Computed values

r²SCAN predicts that MgNaGe (P4/nmm, tetragonal) has an average volume per atom of 24 Å³ per atom. GFN1-xTB (tight binding) predicts that fcc copper (pressure: 8 GPa) has an average volume per atom of 13 Å³ per atom. When Cu (Fm-3m) at ambient pressure is measured, the volume is 11.81 Å³/atom (diffraction). GGA-PBEsol predicts that Al2RhIr (P4/mmm, tetragonal) (superlattice with a 1 + 1 repeat) has an average volume per atom of 13 Å³ per atom. PET-OMAD-S (machine-learned potential) gives PtRuW2 (Pmm2, orthorhombic) an average volume per atom of 15 Å³ per atom. GGA-PBE predicts that rock salt titanium nitride (Fm-3m, cubic) has an average volume per atom of 10 Å³ per atom. Measurements on TiN (Fm-3m) find a volume of 9.51 Å³/atom (diffraction). r²SCAN gives ordered Ti0.5Hf0.5Si0.5Ge0.5 (Cmm2, orthorhombic) an average volume per atom of 17 Å³ per atom. GGA-PBE predicts that NbTaC (P3m1, trigonal) has an average volume per atom of 14 Å³ per atom. GGA-PBEsol predicts that Ru2CaP2 (I4/mmm, tetragonal) has an average volume per atom of 16 Å³ per atom. LDA gives rock-salt TaC (Fm-3m) an average volume per atom of 11 Å³ per atom. Experiment gives it a volume of 11.04 Å³/atom (diffraction). GGA-PBEsol gives Cr (Im-3m) an average volume per atom of 11 Å³ per atom. Experimentally, it has a volume of 11.99 Å³/atom (diffraction). r²SCAN gives B2 RhAl (Pm-3m) (at 3 GPa) an average volume per atom of 13 Å³ per atom. PET-OMAD-S (machine-learned potential) predicts that Nb3W3Al2 (R32) has an average volume per atom of 16 Å³ per atom. PET-OMAD-S (machine-learned potential) predicts that ordered Mg0.75Cd0.25Te (Cm, monoclinic) has an average volume per atom of 34 Å³ per atom. GGA-PBEsol predicts that hcp yttrium (biaxial ε_∥ = -1.5%, (11-20) plane) has an average volume per atom of 31 Å³ per atom. As measured, unstrained Y (P63/mmc) has a volume of 33.01 Å³/atom (diffraction). MACE-MPA-0 (machine-learned potential) predicts that L11 PtCu (R-3m) (at 5 GPa) has an average volume per atom of 14 Å³ per atom. r²SCAN predicts that WC-type molybdenum phosphide has an average volume per atom of 14 Å³ per atom. Experiment gives it a volume of 14.35 Å³/atom (diffraction). optB88-vdW predicts that otavite (CdCO3) (R-3c) (+1.5% uniaxial strain along [0001]) has an average volume per atom of 12 Å³ per atom. In experiments on unstrained CdCO3 (R-3c), the volume is 11.39 Å³/atom (diffraction). PET-OMat-S (machine-learned potential) predicts that wurtzite zinc sulfide (P63mc, hexagonal) (uniaxial [0001] strain of -1%) has an average volume per atom of 20 Å³ per atom. In the lab, unstrained ZnS (P63mc) shows a volume of 19.81 Å³/atom (diffraction). LDA predicts that Al2InNAs2 (I-4m2, tetragonal) has an average volume per atom of 18 Å³ per atom. r²SCAN predicts that Hf2Ge (I4/mcm, tetragonal) has an average volume per atom of 19 Å³ per atom. GGA-PBE gives Al3PAs2 (P3m1, trigonal) an average volume per atom of 23 Å³ per atom. LDA predicts that D022 NbAl3 (I4/mmm) has an average volume per atom of 15 Å³ per atom. PET-OMAD-S (machine-learned potential) predicts that C15 W2Zr has an average volume per atom of 18 Å³ per atom. In experiments on W2Zr (Fd-3m), the volume is 18.40 Å³/atom (diffraction). r²SCAN predicts that TaRuCo2 (P4/mmm) has an average volume per atom of 13 Å³ per atom.